Volume: theory against experiment

Cr3Si-type Ti3Hg. Measurements give 17.44 Å³/atom (diffraction). Calculations give 17.43 Å³/atom with rMS-RPBEl, 17.33 Å³/atom with DFT-r2SCAN and 17.25 Å³/atom with DFT-HSE06.

C9H11O3N (P1). In the lab it is 9.32 Å³/atom (173 K, diffraction). Calculations give 8.949 Å³/atom with r2SCAN+D3(BJ), 9.048 Å³/atom with HSE06+D3 and 8.22 Å³/atom with DFT (LDA).

K2Hg3Ge2Se8 (Aea2). Measurements give 28.50 Å³/atom (diffraction). Calculations give 28.66 Å³/atom with r2SCAN+rVV10 and 29.99 Å³/atom with DFT-r2SCAN.

MgB9N (R-3m). Measurements give 7.96 Å³/atom (293 K, diffraction). Calculations give 7.82 Å³/atom with DFT-HSE06 and 7.87 Å³/atom with DFT-r2SCAN.

Th7Rh3 (P63mc). Measurements give 27.40 Å³/atom (diffraction). Calculations give 27.29 Å³/atom with DFT-r2SCAN, 27.24 Å³/atom with PBE0 and 27.23 Å³/atom with DFT-HSE06.

diamond-cubic Ge (Fd-3m). Experiment gives 22.64 Å³/atom (298 K, diffraction), 22.63 Å³/atom (diffraction) and 22.63 Å³/atom (298 K, diffraction). Calculations give 22.87 Å³/atom with PBE0, 22.87 Å³/atom with DFT-r2SCAN and 22.86 Å³/atom with DFT-PBEsol.

Li5TlO4 (P42/nmc). In the lab it is 10.34 Å³/atom (diffraction). Calculations give 10.25 Å³/atom with DFT-r2SCAN.

CsK2Sc(PO4)2 (P-3m1). Measurements give 14.72 Å³/atom (293 K, diffraction). Calculations give 14.75 Å³/atom with DFT-r2SCAN, 14.93 Å³/atom with DFT-HSE06 and 14.59 Å³/atom with DFT-PBEsol.

Nb3Cl7 (Cmce). Experiment gives 22.77 Å³/atom (diffraction). Calculations give 22.78 Å³/atom with r2SCAN+rVV10 and 23.75 Å³/atom with DFT-r2SCAN.

C14H16N8O4Pt (P-1). In the lab it is 10.41 Å³/atom (150 K, diffraction). Calculations give 9.93 Å³/atom with r2SCAN+rVV10.

CeNi9Si4 (I4/mcm). Measurements give 12.59 Å³/atom (diffraction). Calculations give 12.15 Å³/atom with DFT-r2SCAN.

C9H3Cl3N4O5 (P21). Experiment gives 13.27 Å³/atom (120 K, diffraction). Calculations give 12.74 Å³/atom with r2SCAN+rVV10.